DFT results

Crystal & Symmetry & Case & measured & Theory & Calculated E_gap [eV] \\
\hline
K₂SiO₃ & C2/c & lattice fixed to that of K₂CO₃ & - & HSEsol & 4.34 \\
Na₂CaNI & P4/mmm & uniaxial [100] strain of +3%, laterally clamped & - & mBJ & 1.27 \\
BaPbSn₂O₆ & Amm2 & (100) in-plane biaxial strain of -3% & - & DFT (r2SCAN) & 2.31 \\
ordered W₀.₁₂₅Mo₀.₈₇₅ & P2/m & (100) in-plane biaxial strain of +0.8% & - & DFT (PBE) & 0.00 \\
ZrPtNi2Si4 & Pm & - & - & optB88-vdW & 0.00 \\
KLiAu2S2 & Amm2 & - & - & GW (G0W0 from PBE) & 2.87 \\
AlB₅N₆ & P-62m & - & - & HSE06@PBE & 5.24 \\
ordered InTe₀.₂₅Se₀.₆₂₅S₀.₁₂₅ & Pm & - & - & hybrid DFT (HSE06) & 0.99 \\
GaBPSb & P3m1 & +1.6% biaxial strain parallel to (10-10), zero out-of-plane strain & - & DFT-LDA & 0.37 \\
Janus SnSSe & P3m1 & (0001) in-plane biaxial strain of -0.8% & SnSSe (alloy, P-3m1): band gap = 1.59 eV (nanostructure, diffuse reflectance) & GLLB-SC & 1.52 \\
Ga2AlSb3 & I-4m2 & - & - & HSE06@PBE & 0.98 \\
ZnWO₄ & F-43m & - & - & HSE06@PBE & 6.69 \\
ilmenite-type MgGeO₃ & R-3 & - & MgGeO3 (Pbca): optical gap = 5.68 eV (polycrystal, 295 K, diffuse reflectance) & HSEsol & 5.35 \\
tetragonal Ruddlesden-Popper Sr3Hf2O7 & I4/mmm & - & - & PBEsol+U & 3.57 \\
half-Heusler TaFeSb & F-43m & - & band gap = 0.53 eV (room-temperature FTIR reflectance) & HSE03 & 1.42 \\
La₃Ti₂N₃O₄ & I-4m2 & - & - & LAK & 1.64 \\